Calculated properties

* Fe5Al4 (space group I4/mmm): r2SCAN V/N 12.9 Å³/atom
* Ba₃Ir₂Ga (space group P2₁/c): r2SCAN V/N 32.3 Å³/atom
* SrSI (space group C2/m): r2SCAN+rVV10 V/N 35.6 Å³/atom
* chalcopyrite copper aluminum diselenide: r2SCAN V/N 21.6 Å³/atom [measured: volume = 21.54 Å³/atom (diffraction)]